Computed values

At the PET-OMAD-S (machine-learned potential) level, TaPt3 [Pmmn] shows an average volume per atom of 15.3 Å³ per atom. When it is measured, the volume is 15.39 Å³/atom (diffraction).